DFT results

| compound | symmetry | case | method | remark | result | experiment |
|---|---|---|---|---|---|---|
| Y2O2Se | P-3m1, no. 164 | - | HSE06 | - | calculated smallest direct band-gap energy E_g,dir 3.42 eV | - |
| LaEr2S3F3 | P4/nmm, no. 129 | - | r²SCAN | 4f moments left out | magnetic moment per atom 0.00 μB/atom | - |
| thorium scandium zirconium antimonide ThSc2ZrSb2 | P222_1, no. 17 | - | r2SCAN+rVV10 | the magnetic order is undecided | magnetic moment per atom 0.00 μB/atom | - |
| LaZn2 intermetallic | Imma, no. 74 | (011) surface plane | the study of adsorption in BEEF-vdW (on RPBE's structures) | - | standard deviation of the nitrogen adsorption energy over the BEEF-vdW ensemble 0.32 eV | - |
| cesium ytterbium chloride Cs2YbCl4 | I4/mmm, no. 139 | - | r2SCAN+rVV10 | - | magnetic moment per atom 0.00 μB/atom | - |
| KH3F4 | R-3c, no. 167 | - | r2SCAN+rVV10 | - | formation energy -2.11 eV/atom | formation enthalpy = -1577 kJ/mol (298.15 K, National Bureau of Standards evaluated thermochemical data) |
| LiYTe2 | I-42d | - | r2SCAN+rVV10 | - | calculated density 3.99 g/cm^3; E_coh per atom 4.01 eV/atom | - |
| RhTeCl | P-3m1, no. 164 | - | vdW-DF-cx | - | energy barrier for interlayer sliding 1.02 meV/Å²; sliding barrier ΔE_slide (larger value if there are two inequivalent gaps) 5.93 meV/Å² | - |